{"formula": "NbSe2Br2", "sg": "C2/m", "xc": "HSE", "calculated direct band gap [eV]": 1.84}
{"formula": "Pb2(BF4)F3", "sg": "P3", "xc": "GGA-PBE", "calculated direct band gap [eV]": 5.31}
{"formula": "Ba2OsH6", "sg": "Fm-3m", "xc": "GGA-PBE", "calculated direct band gap [eV]": 2.22}
{"formula": "LiBiS2", "sg": "I41/amd", "xc": "HSE06+D3", "calculated direct band gap [eV]": 1.12, "density ρ [g/cm^3]": 5.75, "E_compound − E_competing phases [meV per atom]": 12}
{"formula": "cesium hexafluorobismuthate", "sg": "P3m1", "xc": "PBE0", "calculated direct band gap [eV]": 6.62, "density ρ [g/cm^3]": 3.83, "E_compound − E_competing phases [meV per atom]": 12}
{"formula": "beryllium silicate", "sg": "I-42d", "xc": "HSE", "calculated direct band gap [eV]": 8.16, "density ρ [g/cm^3]": 3.23, "expt.": "Be2SiO4 (R-3): band gap = 8.5 eV (single crystal, 300 K, estimate from VUV reflection and luminescence excitation spectra); Be2SiO4 (phenacite, R-3): density = 3 g/cm³"}
{"formula": "NaBe2AlSe4", "sg": "I-4", "xc": "HSE", "calculated direct band gap [eV]": 3.32, "density ρ [g/cm^3]": 3.76, "E_compound − E_competing phases [meV per atom]": 128}
{"formula": "Mg3Br4Cl2", "sg": "C2/c", "xc": "HSE", "calculated direct band gap [eV]": 5.89}